First-principles data

## Ba2AuP (Fm-3m)
r²SCAN+rVV10 results
volume: 29.9 A^3/atom

## ZnSb2O6 (P-31m)
r²SCAN results
volume: 11.6 A^3/atom
measured: ZnSb2O6 (P42/mnm): volume = 11.19 Å³/atom (diffraction)

## V12Zn3Ga (Pmmm)
r²SCAN results
volume: 13.7 A^3/atom

## Sc2C (P-31m)
r²SCAN results
volume: 16.8 A^3/atom

## Sc2Cu4Be3 (Fmmm)
r²SCAN results
volume: 12.5 A^3/atom

## Ag4AuIn (C2/m)
r²SCAN results
volume: 18.0 A^3/atom

## RbCoInCl6 (C2)
r²SCAN+U+rVV10 results
volume: 28.8 A^3/atom

## BaFeOsO6 (P312)
r²SCAN+U results
volume: 14.9 A^3/atom

## LaPd4In8 (I4/mmm)
r²SCAN results
volume: 20.7 A^3/atom

## Sr3In3Al2 (Cmcm)
r²SCAN results
volume: 29.5 A^3/atom

## Ca2Ir12Si7 (P-6)
r²SCAN results
volume: 14.9 A^3/atom

## Na2HfS3 (C2/m)
r²SCAN results
volume: 20.7 A^3/atom

## Y4Ni3Ga (Pmm2)
r²SCAN results
volume: 20.9 A^3/atom

## RhPdPtSn (F-43m)
r²SCAN results
volume: 15.9 A^3/atom

## YHfCu6 (Pmm2)
r²SCAN results
volume: 15.0 A^3/atom

## Pb2InPuBr8 (P2/m)
r²SCAN+rVV10 results
volume: 36.5 A^3/atom

## C8H18Cl4N2O4Pt (P21/c)
r²SCAN+rVV10 results
volume: 9.6 A^3/atom

## Sc3PdGa (Cmcm)
r²SCAN results
volume: 19.7 A^3/atom

## Mg5Ag4Zn2 (P-1)
r²SCAN results
volume: 17.8 A^3/atom

## Sr2Zn3Al (Fmmm)
r²SCAN results
volume: 25.7 A^3/atom

## Sr3ScNb2O9 (P-3m1)
r²SCAN results
volume: 13.2 A^3/atom

## LaCoF7 (P21/c)
r²SCAN+U results
volume: 14.3 A^3/atom

## Ca2Pt6GeAs (Pmmn)
r²SCAN results
volume: 19.6 A^3/atom

## Zr3Nb2Ir3 (P63/mcm)
r²SCAN results
volume: 18.4 A^3/atom